monoclinic AmLi₅O₆ (C2/m) by DFT (r2SCAN) → V/N 9.4 Å³/atom
triclinic GaHg₂RbF₈ (P-1) by DFT (r2SCAN) → V/N 14.8 Å³/atom
tetragonal ReK₂Cl₆ (P4/mnc) by r2SCAN+rVV10 → V/N 25.6 Å³/atom [experiment: ReK2Cl6 (Fm-3m): volume = 26.64 Å³/atom (diffraction)]
cubic Pd₄Ca₃Ge₄ (I-43m) by DFT (r2SCAN) → V/N 20.7 Å³/atom
monoclinic AgMgCa₃ (P2₁/m) by DFT (r2SCAN) → V/N 32.6 Å³/atom
tetragonal Ag₂RhZr (I4/mmm) by DFT (r2SCAN) → V/N 17.0 Å³/atom
monoclinic Ni₃P₂ (C2/m) by DFT (r2SCAN) → V/N 11.7 Å³/atom
trigonal Cu₇Ni₂ (P-31m) by DFT (r2SCAN) → V/N 11.2 Å³/atom
tetragonal CuTl₂CsCl₅ (I4/mcm) by r2SCAN+rVV10 → V/N 28.3 Å³/atom
orthorhombic ZrY₂S₅ (Cmcm) by r2SCAN+rVV10 → V/N 26.8 Å³/atom
Cs3AsCl6 (P21/c) by r2SCAN+rVV10 → V/N 35.1 Å³/atom
monoclinic Rh₄KS₈ (C2/m) by DFT (r2SCAN) → V/N 18.2 Å³/atom
monoclinic Na₃VSiO₇B (P2₁/m) by r2SCAN+U → V/N 11.6 Å³/atom
Rb2V3MoF12 (R-3m) by r2SCAN+U → V/N 16.3 Å³/atom
Fr2RaAm2O7 (I4/mmm) by DFT (r2SCAN) → V/N 19.4 Å³/atom
trigonal CrMgKF₆ (P-31c) by r2SCAN+U → V/N 14.9 Å³/atom
triclinic InZnF₄ (P1) by DFT (r2SCAN) → V/N 12.4 Å³/atom
orthorhombic InZn₅La₂ (Cmcm) by DFT (r2SCAN) → V/N 21.7 Å³/atom
MnFeB (Pmma) by DFT (r2SCAN) → V/N 9.6 Å³/atom
orthorhombic Ca₂Ba (Immm) by DFT (r2SCAN) → V/N 50.2 Å³/atom
Fe5Ga3Si2 (Cmcm) by DFT (r2SCAN) → V/N 13.2 Å³/atom
tetragonal AuAgK₂H₆ (I4/mmm) by DFT (r2SCAN) → V/N 14.3 Å³/atom
hexagonal Al₃Cu₂NiZr₃ (P-62m) by DFT (r2SCAN) → V/N 16.3 Å³/atom
tetragonal RhBaGe (P4/nmm) by r2SCAN+rVV10 → V/N 28.2 Å³/atom